Computed values

Compound & Symmetry & System & Theory & Remark & Result & expt. \\
\hline
rhombohedral elemental antimony & R3̄m, #166 & - & DFT (PBEsol) & doubtful & N(E) within ~0.4 eV of EF 0.185 states/eV per atom & - \\
Al₃GaO₆ & R3̄, #148 & +2% (0001) biaxial strain & WC & - & calculated electronic band gap 4.2 eV & Al3GaO6 (alloy, R-3c): band gap = 7.88 eV (film, XPS energy-loss onset) \\
CoZrSb & F4̄3m, #216 & at the lattice parameters of ZrCoBi & DFT (PBE) & - & mean nearest-neighbour (NN) spacing 2.695 Å; mean distance between the antimony site and the 4 closest atoms 2.695 Å & - \\
LiAgTa2O6 & R3 & - & MACE-MPA-0 (machine-learned potential) & - & bulk modulus 112 GPa & - \\
MnCoNi6 & Pmm2 & - & MEAM (force field) & without LO-TO splitting & highest Γ-point phonon frequency 296 1/cm & - \\
beta-strontium disilicide & - & +0.75% (001) biaxial strain & DFT (PBEsol) & - & N(E) within ~0.2 eV of EF 0.283 states/eV per atom; E_strained − E_unstrained 0.780 meV/atom; mean biaxial stress (tension positive) 0.810 GPa & - \\
Sn2GeSi3N8 & Pm & -1.2% uniaxial strain along [001] & PBE+D3 & - & hole effective mass (harmonic mean over directions) 1.530 m0 & - \\
InGaO3 & R3c & - & DFT (PBEsol) & - & mass per unit volume 6.981 g/cc; mean nearest-neighbour (NN) spacing 1.979 Å; lattice constant a 5.268 Å; cell length c 13.81 Å; mean distance between the gallium site and the 6 closest atoms 2.025 Å & - \\
Sc2PbZrO6 & Pmn21 & +4.5% uniaxial strain along [100] & r²SCAN+rVV10 & - & hole effective mass (harmonic mean over directions) 2.286 m0 & - \\
SnGeCO & P3m1, #156 & - & PBE+D3(BJ) & doubtful & V/N 15 Å³ per atom & - \\
AgRb₅Te₃ & P6̄2m, #189 & pressure: 2 GPa & HSE06@PBE & - & calculated smallest direct gap 1.815 eV & - \\
Sn₁₂GdNa₁₀ & I4̄3m, #217 & - & PBE+U & - & ΔHf -0.3 eV per atom & - \\
antifluorite potassium chlorostannate & - & +2.25% (001) biaxial strain & DFT (PBE) & - & E_strained − E_unstrained 1.150 meV/atom; mean biaxial stress (tension positive) 0.329 GPa & - \\
cristobalite-type boron arsenate & - & +3% (001) biaxial strain & GW (G0W0@PBE) & - & calculated electronic band gap 7.1 eV & - \\
rock-salt columbium carbide & - & - & DFT (PBEsol) & doubtful & mean Fermi speed 8.205 10⁵ m/s & - \\
AlBNP & P-6m2 & - & DFT (r2SCAN) & - & calculated electronic band gap 1.0 eV & - \\
antiperovskite GaCr₃N & - & - & PET-OMat-S (machine-learned potential) & - & polycrystalline longitudinal sound velocity 6.559 km/s; shear sound speed (polycrystalline) 3.396 km/s; Debye temperature from elastic wave velocities 505.7 K & - \\
Nb₃TaP₄ & C2, #5 & - & PET-OMAD-S (machine-learned potential) & without LO-TO splitting & highest Γ-point phonon frequency 391 1/cm & - \\
La2MnAlO6 & P4/mmm & - & MACE-MPA-0 (machine-learned potential) & - & V/N 12 Å³ per atom & - \\
GeMoP₂F₄ & Amm2, #38 & - & PBE+D3(BJ) & - & calculated electronic band gap 1.1 eV & - \\
clausthalite (lead monoselenide) & - & R3m before relaxation & PW91 & doubtful: it includes the strain energy of another functional's geometry & ΔHf -0.6 eV per atom & formation enthalpy = -24.6 kcal/mol (clausthalite) \\
cubic double perovskite TaBa₂ScO₆ & - & ordered P4/mmm structure with 100% unlike-atom pairs & PW91 & - & ΔHf -3.5 eV per atom & - \\
AlGa₃O₆ & Cm, #8 & -0.75% (010) biaxial strain & PET-OMAD-S (machine-learned potential) & - & V/N 10 Å³ per atom & - \\
MnFeCo & P3m1 & +2.4% uniaxial strain along [11-20], other dimensions held & DFT (PBEsol) & doubtful & N(E) within ~0.2 eV of EF 1.384 states/eV per atom; mean Fermi speed 2.871 10⁵ m/s; spin polarisation near the Fermi level -6.40 %; max. atomic spin moment ms 0.912 μ_B; E_strained − E_unstrained 8.812 meV/atom; tension-positive uniaxial stress 11.27 GPa & - \\